Computed values

| Formula | Symmetry | Theory | Atomic volume [Å^3/atom] | experimental value |
|---|---|---|---|---|
| Ni-Zn compound Ni2Zn | C2/m | DFT-r2SCAN | 11.2 | - |
| Y-Ru-Zn compound Y4RuZn3 | Pmmm | DFT-r2SCAN | 21.8 | - |
| Zr2NiN (zirconium nickel nitride) | Cmcm | DFT-r2SCAN | 14.5 | - |
| Cu2PdF6 (copper palladium fluoride) | C2/c | r2SCAN+U | 14.2 | - |
| Ba2SiSe4 | P21/c | r2SCAN+rVV10 | 30.2 | - |
| KCuUSe4 | P21/m | r2SCAN+rVV10 | 24.9 | - |
| BaBi3Fe3TiO12 | R3 | r2SCAN+U | 12.7 | - |
| Ti2FeIr2CuIn2 | P-4m2 | DFT-r2SCAN | 15.4 | - |
| HoNi2B2C | I4/mmm | DFT-r2SCAN | 10.6 | - |
| C10H8CuN2O6V2 | P-1 | r2SCAN+rVV10 | 10.3 | - |
| Cs3CaCu2F9 (cesium calcium copper fluoride) | P-3m1 | DFT-r2SCAN | 15.8 | - |
| NdH2Br | R-3m | r2SCAN+rVV10 | 17.3 | - |
| K4BaSi3O9 | Ama2 | DFT-r2SCAN | 15.9 | - |
| Zr-Pd-Ag compound ZrPdAg | P6_3/mmc | DFT-r2SCAN | 18.1 | - |
| K3ClF2 | Immm | r2SCAN+rVV10 | 23.2 | - |
| Na3AgU2Te6 (sodium silver uranium telluride) | C2/m | r2SCAN+rVV10 | 30.9 | - |
| Cs5CuPoO2 | P4/mmm | r2SCAN+rVV10 | 37.3 | - |
| Zr6Fe16Si7 (zirconium iron silicide) | I4/mmm | DFT-r2SCAN | 13.6 | - |
| Sr5MnS6 (strontium manganese sulfide) | C2/m | r2SCAN+rVV10 | 25.5 | - |
| ScUF6 (scandium uranium fluoride) | Fm-3m | r2SCAN+U | 20.6 | - |
| K2Ag3F8 | P4/mmm | DFT-r2SCAN | 16.0 | - |
| Y-Ga compound YGa | Cmcm | DFT-r2SCAN | 23.9 | volume 23.79 Å³/atom (diffraction) |
| CaHgBr2 (calcium mercury bromide) | R-3m | r2SCAN+rVV10 | 34.3 | - |
| RhPt12Sb3 (rhodium platinum antimonide) | P4/mmm | DFT-r2SCAN | 16.3 | - |